hcp Mg (P6_3/mmc) was studied in PBE, where its cell volume per atom equals 22.9 Å^3/atom. Experimentally, it has a volume of 23.24 Å³/atom (diffraction).